DFT results

Within RPBE, Heusler SnPd₂Gd (compare: structure) is found to have an E_g (RPBE) of 0.00 eV.
Within RPBE, ScNa₅O₂F₄ [P-3m1, no. 164] (compare: mixture) is found to have an E_g (RPBE) of 4.13 eV.
Within RPBE, Mo₃Ni₂O₈ [P6₃mc, no. 186] (compare: mixture) is found to have an E_g (RPBE) of 0.44 eV. Experiment gives Mo3Ni2O8 (P63mc) a band gap of 1.7 eV (polar hexagonal A2Mo3O8 (kamiokite type), single crystal, optical transmittance).
U2Co5B4 [Fmmm] (compare: mixture) was studied in RPBE, where its E_g (RPBE) equals 0.00 eV.
CdNi₄Y [F-43m, no. 216] (compare: elements) was studied in RPBE, where its E_g (RPBE) equals 0.00 eV.
Within RPBE, WGe2 [I4/mmm] (compare: elements) is found to have an E_g (RPBE) of 0.00 eV.
ordered WTe₁.₅Se₀.₅ [R3m, no. 160] (compare: mixture) was studied in RPBE, where its E_g (RPBE) equals 0.98 eV.
Within RPBE, CuBS₂ [I-42d, no. 122] (compare: elements) is found to have an E_g (RPBE) of 1.81 eV. Experiment gives it an optical gap of 3.61 eV (at an unstated temperature, by diffuse reflectance, on a powder).
Re₂Hg₃O₈S₂ [R-3m, no. 166] (compare: mixture) was studied in RPBE, where its E_g (RPBE) equals 2.91 eV.
inverse perovskite BaLiF₃ (compare: mixture) was studied in RPBE, where its E_g (RPBE) equals 6.68 eV. When it is measured, the optical gap is 10.08 eV (single crystal, VUV absorption edge).
Within RPBE, B2 AlNi (compare: mixture) is found to have an E_g (RPBE) of 0.00 eV. Experiment gives AlNi (Pm-3m) a band gap of 0 eV (CsCl structure, metallic, no gap).
CuZrSiP [P4/nmm, no. 129] (compare: mixture) was studied in RPBE, where its E_g (RPBE) equals 0.00 eV.
Within RPBE, AlGaGd [P-6m2, no. 187] (compare: mixture) is found to have an E_g (RPBE) of 0.00 eV.
Zr₂N₂Te [I4/mmm, no. 139] (compare: structure) was studied in RPBE, where its E_g (RPBE) equals 0.00 eV.
tetragonal VLaO₄ (compare: elements) was studied in RPBE, where its E_g (RPBE) equals 3.06 eV. In the lab, VLaO4 (monoclinic monazite, P21/c) shows a band gap of 3.5 eV (powder).
CrBeZn₂N₄ [I-4, no. 82] (compare: mixture) was studied in RPBE, where its E_g (RPBE) equals 0.88 eV.
Within RPBE, Ca2BiF7 [Imm2] (compare: mixture) is found to have an E_g (RPBE) of 4.94 eV.
Within RPBE, LaCN₂I [P2₁/m, no. 11] (compare: mixture) is found to have an E_g (RPBE) of 2.74 eV.
LiOCN [R3m, no. 160] (compare: mixture) was studied in RPBE, where its E_g (RPBE) equals 5.00 eV.
LuLiGe₂O₆ [P-31c, no. 163] (compare: mixture) was studied in RPBE, where its E_g (RPBE) equals 3.62 eV.
Within RPBE, Sr4GeO6 [R-3c] (compare: mixture) is found to have an E_g (RPBE) of 2.73 eV.
Ta₂ZrB₆ [P6₃/mmc, no. 194] (compare: mixture) was studied in RPBE, where its E_g (RPBE) equals 0.00 eV.
Within RPBE, SrCaF4 [P4/mmm] (compare: mixture) is found to have an E_g (RPBE) of 6.86 eV.
Br2O3 [P1] (compare: elements) was studied in RPBE, where its E_g (RPBE) equals 1.60 eV.
Ni₃Th₇As₁₄ [Imm2, no. 44] (compare: mixture) was studied in RPBE, where its E_g (RPBE) equals 0.00 eV.
SnP [P6₃/mmc, no. 194] (compare: mixture) was studied in RPBE, where its E_g (RPBE) equals 1.05 eV.
Within RPBE, Hf₉Se [P-6m2, no. 187] (compare: mixture) is found to have an E_g (RPBE) of 0.00 eV.
Within RPBE, Ni3SiSe [P21/m] (compare: mixture) is found to have an E_g (RPBE) of 0.00 eV.
CaEr6Ir2Po2 [Imm2] (compare: mixture) was studied in RPBE (remark: 4f levels left out), where its E_g (RPBE) equals 0.00 eV.
Within RPBE, ZrSe2S [Pnma] (compare: elements) is found to have an E_g (RPBE) of 0.84 eV.